Q: What does PET-MAD-S 1.6 (machine-learned potential) give for ScBN2 (R3) (remark: doubtful: it includes the strain energy of another functional's geometry)?
A: The formation energy is -1.25 eV/atom.

Q: What does MACE-MPA-0 (machine-learned potential) give for ZrCo$_{2}$ (Fd$\bar{3}$m, #227)?
A: The formation energy is -0.31 eV/atom.
As measured, it has a formation enthalpy of -107 kJ/mol (298 K, direct synthesis calorimetry).

Task: estimate the PBE result for NaLaSn2O6 (I-42m) (remark: doubtful: it includes the strain energy of another functional's geometry).
Answer: formation energy -2.05 eV/atom

Task: estimate the PBE result for Sr$_{3}$Hf$_{2}$NbO$_{9}$ (P4/mmm, #123).
Answer: formation energy -3.19 eV/atom

Task: estimate the PBE result for CdHgZn$_{2}$S$_{4}$ (Cm, #8) (remark: doubtful: it includes the strain energy of another functional's geometry).
Answer: formation energy -0.55 eV/atom

Task: estimate the r²SCAN result for ScTa (P$\bar{3}$m1, #164).
Answer: formation energy 0.23 eV/atom

Q: What does SevenNet-l3i5 (machine-learned potential) give for Ba$_{2}$SrO$_{3}$ (P$\bar{3}$m1, #164)?
A: The formation energy is -2.56 eV/atom.

Q: What does PBE+D3(BJ) give for Mg$_{3}$S$_{2}$Se (P3m1, #156) (remark: doubtful: it includes the strain energy of another functional's geometry)?
A: The formation energy is -1.35 eV/atom.

Q: What does r2SCAN+rVV10 give for SnCdO2 (Cm) (remark: doubtful: it includes the strain energy of another functional's geometry)?
A: The formation energy is -1.18 eV/atom.

Task: estimate the PET-OMat-S (machine-learned potential) result for NbMoCo (Ima2, #46).
Answer: formation energy -0.08 eV/atom

Q: What does LAK give for TaWMoP$_{3}$ (Cm, #8) (remark: doubtful: it includes the strain energy of another functional's geometry)?
A: The formation energy is -0.61 eV/atom.

Q: What does PET-OMat-S (machine-learned potential) give for SnSi$_{4}$Ge$_{5}$ (I$\bar{4}$, #82)?
A: The formation energy is 0.04 eV/atom.

Q: What does PBEsol give for Ga$_{3}$Al$_{4}$P$_{7}$ (R3m, #160) (R3m configuration, 14% heteroatomic pairs)?
A: The formation energy is -0.51 eV/atom.

Task: estimate the rVV10 result for ScAl$_{2}$B$_{3}$N$_{6}$ (P$\bar{6}$m2, #187).
Answer: formation energy -0.16 eV/atom

Task: estimate the PBE result for Sc2GaAl2N5 (C2/m).
Answer: formation energy -1.20 eV/atom

Q: What does PBEsol+D3 give for KCl (P6$_{3}$/mmc, #194)?
A: The formation energy is -2.02 eV/atom.
Experiment gives KCl (Fm-3m) a formation enthalpy of -436.5 kJ/mol, or -2.262 eV/atom (298 K).